Crystal; Symmetry; Case; experiment; Method; Volume [Å³/atom]
beta-silicon nitride; P6_3/m, no. 176; ε_biax = +1.5% in the (0001) plane; unstrained Si3N4 (P63/m): volume = 10.39 Å³/atom (150 K, diffraction); PET-OMat-S (machine-learned potential); 10.9
hexagonal LaZnSi; P6_3/mmc, no. 194; -; -; DFT (r2SCAN); 22.5
monoclinic MoNb2N3; Cm, no. 8; -; -; DFT (r2SCAN); 10.6
ZnAl2O4 spinel; Fd-3m; -; volume = 9.44 Å³/atom (diffraction); PET-OMAD-S (machine-learned potential); 9.5
trigonal Hf2ZrS4Se2; P3m1, no. 156; -; -; MACE-MPA-0+D3(BJ) (machine-learned potential); 22.5
trigonal ordered In0.5Ga0.5P; P3m1, no. 156; -; -; DFT (PBEsol); 22.7
RbNaHgF6; P312; -; -; r2SCAN+SOC; 19.3
Li6AsBi; P-6m2; -; -; DFT-LDA; 17.5
rhombohedral CsNbO3 (cesium niobate); R3m, no. 160; -; CsNbO3 (P21/c): volume = 18.67 Å³/atom (diffraction); DFT-LDA; 14.3
zircon-type scandium vanadate; I4_1/amd, no. 141; at 4 GPa; ScVO4 (I41/amd) at ambient pressure: volume = 11.79 Å³/atom (296 K, diffraction); DFT (r2SCAN); 11.5
cubic calcium ferrate(IV); -; -; -; r2SCAN+rVV10; 10.4
hexagonal AuCuIn2O4; P-6m2, no. 187; -; -; PET-MAD-S 1.6 (machine-learned potential); 14.2
chalcopyrite copper gallium telluride; -; ε_[110] = +3%, uniaxial; -; DFT (r2SCAN); 27.7
Ca3MgCu2; P4/mmm; +0.5% biaxial strain in the (100) plane; -; PET-OMat-S (machine-learned potential); 25.4
tetragonal Ti6Al2C; P4/mmm, no. 123; -; -; optPBE-vdW; 15.6
trigonal TiNbNi2Zn2; P-3m1, no. 164; -; -; DFT (r2SCAN); 13.4